{"formula": "trigonal NbLiO3", "case": "(10-10) plane strained biaxially by +2.4%, remaining dimensions unchanged", "xc": "DFT-PBEsol", "calculated smallest direct gap [eV]": 3.353, "lab value": "unstrained NbLiO3 (R3c): smallest direct gap = 4.3 eV (single crystal, 298 K, direct transition)"}
{"formula": "CsCl-type TlI", "sg": "Pm-3m", "xc": "DFT (r2SCAN)", "calculated smallest direct gap [eV]": 2.482, "lab value": "TlI (Cmcm): band gap = 2.8 eV"}
{"formula": "ordered In0.75Ga0.25P", "sg": "Amm2", "case": "(001) biaxial strain, ε = -1.5%", "xc": "HSE06@PBE", "calculated smallest direct gap [eV]": 1.358, "lab value": "In0.75Ga0.25P (P63mc): band gap = 1.6 eV (nanostructure, 10 K, photoluminescence assigned to band-to-band emission)"}
{"formula": "AlYSc2O6", "sg": "P-6m2", "case": "16 GPa", "xc": "DFT-PBE", "calculated smallest direct gap [eV]": 3.722}
{"formula": "PdSe2O5", "sg": "C2/c", "xc": "HSE06@PBE", "calculated smallest direct gap [eV]": 2.553}
{"formula": "rock-salt KI", "case": "6 GPa", "xc": "HSE06@PBE", "calculated smallest direct gap [eV]": 5.565, "lab value": "KI (B1 (NaCl-type), Fm-3m) at ambient pressure: band gap = 6.2 eV"}
{"formula": "ordered Sn0.5Si0.5O2", "sg": "Cmmm", "case": "(001) biaxial strain, ε = +3%", "xc": "HSE06@PBE", "calculated smallest direct gap [eV]": 3.559}
{"formula": "RbAgO", "sg": "P4/nmm", "case": "on the lattice of RbKO", "xc": "DFT (r2SCAN)", "calculated smallest direct gap [eV]": 0.920}
{"formula": "W2CaBaO8", "sg": "I-4", "xc": "DFT (r2SCAN)", "calculated smallest direct gap [eV]": 4.803}
{"formula": "pyrochlore AgTaO3", "sg": "Fd-3m", "case": "+1.2% biaxial strain in the (110) plane", "xc": "DFT-PBE", "calculated smallest direct gap [eV]": 1.497}
{"formula": "BiLiO3", "sg": "R-3", "xc": "WC", "calculated smallest direct gap [eV]": 1.506, "lab value": "BiLiO3 (Pccn): optical gap = 1.8 eV (diffuse reflectance)"}
{"formula": "cotunnite-type ZrO2", "xc": "HSE06@PBE", "calculated smallest direct gap [eV]": 4.776, "lab value": "ZrO2 (monoclinic, P21/c): smallest direct gap = 5.3 eV (electron energy loss spectroscopy)"}
{"formula": "Li2GeWO6", "sg": "R-3", "case": "(10-10) biaxial strain, ε = +3.6%", "xc": "GW (G0W0@PBEsol)", "calculated smallest direct gap [eV]": 4.078}
{"formula": "ordered ZnS0.5Te0.5", "sg": "R3m", "case": "(0001) biaxial strain, ε = +0.8%", "xc": "GLLB-SC", "calculated smallest direct gap [eV]": 0.935}
{"formula": "BaCdFeH6", "sg": "F-43m", "xc": "GW (G0W0@PBE)", "calculated smallest direct gap [eV]": 1.869}
{"formula": "TaLuO4", "sg": "P2/c", "xc": "HSE03", "calculated smallest direct gap [eV]": 5.789}
{"formula": "cubic perovskite TiBaO3", "case": "(001) biaxial strain, ε = +1%", "xc": "GW (G0W0@PBE)", "calculated smallest direct gap [eV]": 3.098, "lab value": "unstrained TiBaO3 (Pm-3m): band gap = 3.41 eV (thermal gap from high-temperature equilibrium conductivity (above 600 C), conductivity minimum vs PO2)"}
{"formula": "wurtzite SiGe", "sg": "P63mc", "case": "+3.6% biaxial strain in the (0001) plane, other dimensions held", "xc": "DFT (r2SCAN)", "calculated smallest direct gap [eV]": 0.200}
{"formula": "HfO2", "sg": "P42/nmc", "xc": "GW (G0W0@LDA)", "calculated smallest direct gap [eV]": 6.509, "lab value": "HfO2 (monoclinic, P21/c): smallest direct gap = 5.61 eV (powder, 300 K, diffuse reflectance)"}
{"formula": "tetragonal BaO2", "sg": "I4/mmm", "case": "+3% uniaxial strain along [110], other dimensions held", "xc": "DFT-PBE", "calculated smallest direct gap [eV]": 2.255}
{"formula": "Sn2BiKO6", "sg": "P4/mmm", "xc": "SCAN", "calculated smallest direct gap [eV]": 3.252}
{"formula": "GaAlIn2O6", "sg": "R3", "case": "strained +0.75% in shear between [1-100] and [0001]", "xc": "GLLB-SC", "calculated smallest direct gap [eV]": 4.305}
{"formula": "Ti2ZrBa3O9", "sg": "P4mm", "case": "20 GPa", "xc": "hybrid DFT (HSE06)", "calculated smallest direct gap [eV]": 3.450}
{"formula": "ZrGe3O8", "sg": "Cmmm", "xc": "DFT-PBEsol", "calculated smallest direct gap [eV]": 1.857}
{"formula": "CdTiN2", "sg": "R-3m", "xc": "DFT-PBEsol", "calculated smallest direct gap [eV]": 1.139}
{"formula": "B1 AlN", "case": "1.5 GPa", "xc": "GW (G0W0@PBE)", "calculated smallest direct gap [eV]": 7.268, "lab value": "AlN (F-43m): smallest direct gap = 5.93 eV (film, spectroscopic ellipsometry)"}
{"formula": "3C-SiC", "sg": "F-43m", "case": "[110] axis strained uniaxially by -3%", "xc": "DFT-PBE", "calculated smallest direct gap [eV]": 4.212, "lab value": "unstrained SiC (cubic, F-43m): smallest direct gap = 6.0 eV (300 K)"}
{"formula": "Bi2Zn3S2Cl8", "sg": "C2/m", "xc": "PBE+D3(BJ)", "calculated smallest direct gap [eV]": 2.742}
{"formula": "Zn2Na2O3", "sg": "P43212", "xc": "DFT (r2SCAN)", "calculated smallest direct gap [eV]": 1.821}
{"formula": "cubic LaAlO3", "sg": "Pm-3m", "xc": "hybrid DFT (HSE06)", "calculated smallest direct gap [eV]": 4.989, "lab value": "LaAlO3 (perovskite, R-3c): band gap = 5.6 eV"}
{"formula": "ordered MoS1.5Se0.5", "sg": "P21/m", "case": "(001) biaxial strain, ε = +2.4%", "xc": "GW (G0W0@PBE)", "calculated smallest direct gap [eV]": 1.665}
{"formula": "ordered CuCl0.5I0.5", "sg": "P3m1", "xc": "DFT-PBEsol", "calculated smallest direct gap [eV]": 0.456}